As measured, TaFeSb (F-43m) has a = 5.938 Å (cubic half-Heusler, ceramic, powder XRD). We ran r2SCAN meta-GGA on half-Heusler TaFeSb (F-43m) and found that its a-axis length is 5.916 Å, its D_calc is 11.50 g/cm3, its average nearest-neighbour interatomic distance is 2.562 Å and its min. internuclear distance is 2.562 Å.
When P substituting for Se (site 1 of 4) in WMoS2Se2 (P3m1) (1 in 12) is calculated with PBE+D3(BJ), the a-axis length is 3.213 Å, the length of lattice vector c is 24.59 Å, the ⟨d_NN⟩ (dopant site, 3-fold coordination) is 2.401 Å and the ΔV_atom/V_atom is -1.172 %.
When substitutional Si on the As site (site 5 of 5) in AlGa3InAs5 (Imm2, No. 44) (x_Si = 20%) is calculated with DFT (PBE), the a-axis length is 4.084 Å, the b-axis length is 4.082 Å, the length of lattice vector c is 29.48 Å, the ⟨d_NN⟩ (dopant site, 4-fold coordination) is 2.471 Å and the ΔV_atom/V_atom is -0.900 %.
We ran DFT (PBEsol) on Sn4GeS3Te2 (Cm, No. 8) and found that its a-axis length is 7.203 Å, its b-axis length is 4.159 Å and its length of lattice vector c is 17.23 Å.